Within DFT (LDA), B2 CoFe [No. 221] is found to have a volume of 10.6 Å³/atom. In experiments on it, the volume is 11.66 Å³/atom (diffraction).
Within PET-MAD-S 1.6 (machine-learned potential), Cd$_{3}$Mg$_{5}$S$_{8}$ [No. 35] is found to have a lowest Γ-point phonon frequency excluding acoustic modes (imaginary reported as negative) of 54.42 1/cm.
Within DFT (r2SCAN), Nb$_{3}$O$_{8}$Zr [No. 65] is found to have a volume of 12.1 Å³/atom.
Within DFT (PBEsol), Al$_{5}$As$_{2}$PSb$_{2}$ [No. 160] (in the Ga$_{5}$PAs$_{2}$Sb$_{2}$ lattice) is found to have a mean nearest-neighbour (NN) spacing of 2.466 Å and an average of the 4 shortest interatomic distances from the Al site of 2.517 Å.
O$_{4}$SbSc [No. 82] was studied in PBE0, where its theoretical band gap equals 6.12 eV.
Within DFT (PBEsol), HfNbP$_{2}$ [No. 164] (25% unlike-species pairs, P$\bar{3}$m1 ordering) is found to have a formation energy per atom of -1.11 eV/atom.
Al$_{3}$Ga$_{3}$In$_{2}$N$_{8}$ [No. 6] was studied in DFT (PBE) (remark: doubtful: it includes the strain energy of another functional's geometry), where its formation energy per atom equals -0.54 eV/atom.
A 2D sheet of Se$_{2}$Sn (ε$_{biax}$ = +0.5% in plane) was studied in DFT (PBE) (remark: without LO-TO splitting), where its maximum zone-center phonon frequency (no LO-TO splitting) equals 248 1/cm.
Within HSE06@PBE, F$_{6}$LiP [No. 148] is found to have a theoretical band gap of 10.44 eV.
Within rev-vdW-DF2, hexagonal ReS₄W [P-6m2, No. 187] (at 2 gigapascals) is found to have a lattice constant a of 3.144 Å, a cell length c of 11.97 Å, a ρ$_{calc}$ of 8.072 g/cm^3, a mean nearest-neighbour (NN) spacing of 2.407 Å and an average of the 6 shortest interatomic distances from the W site of 2.410 Å.
Within DFT (PBE), Ge$_{2}$SbV [No. 160] (+1.6% biaxial strain in (0001), no Poisson relaxation) is found to have a DOS within ~0.2 eV of E$_{F}$ of 0.789 states/eV per atom and an average band velocity magnitude at E$_{F}$ of 2.434 10⁵ m/s.
Within PET-MAD-S 1.6 (machine-learned potential), NbO$_{6}$Pb$_{2}$Zr [No. 123] (biaxial ε$_{∥}$ = -1.5%, (001) plane) is found to have a volume of 13.5 Å³/atom.
Within PET-MAD-S 1.6+D3(BJ) (machine-learned potential), O$_{6}$TiZr$_{2}$ [No. 164] (at p = 6 GPa) is found to have a volume of 10.1 Å³/atom.
Within PET-OMAD-S (machine-learned potential), InLiO [P4/mmm] (+4.5% biaxial strain in the (110) plane) is found to have a lowest Γ-point phonon frequency excluding acoustic modes (imaginary reported as negative) of 62.22 1/cm.
Within DFT (r2SCAN), FeGa$_{2}$O$_{12}$P$_{3}$ [No. 5] is found to have a net magnetic moment μ of 0.28 μ_B/atom.
beta-MnO$_{2}$ [No. 136] was studied in LDA+U, where its theoretical band gap equals 0.22 eV. Measurements on it find a band gap of 0.26 eV (powder).